DFT results

When Zr$_3$N$_2$O$_3$ [Cmcm, no. 63] is calculated with r2SCAN+D3(BJ)-ATM, the mean atomic volume is 14.3 Å3/atom.
We ran revTPSS on Nb$_2$VRh [P4/mmm, no. 123] (+3% biaxial strain in the (001) plane) and found that its mean atomic volume is 16.1 Å3/atom.
When Au3Cu [P4/mmm] is calculated with r2SCAN, the mean atomic volume is 16.0 Å3/atom. As measured, Au3Cu (Pm-3m) has a volume of 17.07 Å³/atom (diffraction).
When Be2SSe [P-4m2] is calculated with PBEsol, the mean atomic volume is 15.5 Å3/atom.